First-principles data

r²SCAN+D4 run on calcium nitride (Ca2N) [No. 166] finished: bulk modulus B0 = 37 GPa [measured: bulk modulus = 45 GPa (synchrotron powder XRD in a diamond-anvil cell at room temperature)]
PBE0 run on A15 Nb3Sn [No. 223] finished: Debye temperature θD = 119 K [measured: Debye temperature = 228 K (calorimetric)]
revPBE run on tungsten boride (WB4) [No. 194] finished: lattice parameter a = 2.968 angstrom, length of lattice vector c = 11.032 angstrom
r²SCAN+rVV10 run on cerium vanadium oxide (CeVO4) [No. 141] finished: cohesive energy E_coh = 6.71 eV per atom
BLYP run on B20 GeRu finished: lattice parameter a = 5.010 angstrom [measured: a = 4.846 Å (FeSi type, x-ray diffraction)]
revPBE run on LiClO4 [Pnma] finished: lattice parameter a = 8.938 angstrom, lattice parameter b = 7.374 angstrom, length of lattice vector c = 5.109 angstrom [measured: a = 8.645, b = 6.851, c = 4.825 Å (173 K, diffraction, on the paper's own axes)]
LDA run on cobalt phosphide (CoP2) [No. 14] finished: lattice parameter a = 5.440 angstrom, lattice parameter b = 5.447 angstrom, length of lattice vector c = 5.519 angstrom, lattice parameter β = 114.51 ° [measured: a = 5.55, b = 5.54, c = 5.61 Å (powder, on the paper's own axes)]
SCAN run on beta-P4Ru finished: heat of formation = -0.53 eV per atom
r2SCAN run on cesium mercury tin selenide (Cs2HgSn3Se8) [No. 19] finished: heat of formation = -0.73 eV per atom
r2SCAN run on BrNaO3 [No. 198] finished: compressional wave velocity vp = 4.13 km/s, speed of sound (shear) = 2.36 km/s, Debye temperature θD = 317 K [measured: longitudinal speed of sound = 3.945 km/s (cubic, single crystal, 300 K, Hill average of single-crystal constants, adiabatic, ultrasonic pulse), transverse speed of sound = 2.235 km/s (cubic, single crystal, 298 K, Hill average of single-crystal constants, adiabatic, ultrasonic pulse), Debye temperature = 247 K]
revPBE run on B2 GaRu [No. 221] finished: magnetic moment = 0.00 μB per atom
HSE06+D3 run on body-centered cubic V finished: single-crystal elastic constant C33 = 312 GPa, single-crystal elastic constant C44 = 11.1 GPa, single-crystal elastic constant C66 = 11.1 GPa [measured: C44 = 43 GPa (bcc, single crystal, 300 K, adiabatic)]
B3LYP run on trirutile O6Sb2Zn finished: atomic volume = 11.6 Å³/atom [measured: volume = 11.19 Å³/atom (diffraction)]
r²SCAN+D4 run on Tm-Au compound TmAu3 [No. 59] finished: atomic volume = 18.9 Å³/atom [measured: volume = 18.83 Å³/atom (diffraction)]
HSE06 with spin-orbit coupling run on kesterite-type Cu2GeS4Zn, on the r2SCAN structure finished: calculated band-gap energy = 1.90 eV [measured: band gap = 2.11 eV (10 K, optical transmission)]
PBE0 run on ClO3PbV [No. 62], on the r2SCAN+rVV10 structure finished: calculated direct gap Eg^dir = 4.04 eV [measured: band gap = 2.25 eV (powder, diffuse reflectance)]
r2SCAN run on CsLaO12P4 [No. 4] finished: calculated direct gap Eg^dir = 6.06 eV
rVV10 run on covellite CuS [P63/mmc] (remark: without LO-TO splitting) finished: highest-frequency Γ mode without LO–TO splitting = 414 cm-1 [measured: CuS (hexagonal covellite, P63/mmc): highest zone-centre phonon = 471 cm⁻¹ (film, Raman spectroscopy)]
HSEsol run on monoclinic Li2O3Zr [No. 15] finished: calculated direct gap Eg^dir = 5.55 eV [measured: smallest direct gap = 5.5 eV (powder, UV-vis diffuse reflectance)]
vdW-DF3-opt2 run on uranium boride (UB4) [No. 127] finished: heat of formation = -0.51 eV per atom [measured: formation enthalpy = -58.7 kcal/mol (298 K)]
vdW-DF3-opt2 run on MnPt [P4/mmm] finished: heat of formation = -0.45 eV per atom
r²SCANh run on C15 Co2Hf [No. 227] finished: heat of formation = -0.20 eV per atom [measured: formation enthalpy = -118 kJ/mol (by direct synthesis calorimetry)]
PET-OMat, Reuss's bound at 300 K, on a structure that the potential relaxed and DFT didn't run on C14 TiCr2 [P63/mmc] finished: bulk modulus B0 = 189 GPa [measured: bulk modulus = 159 GPa (C14)]
MS2 run on Os-Al compound OsAl2 [No. 139] finished: atomic volume = 13.8 Å³/atom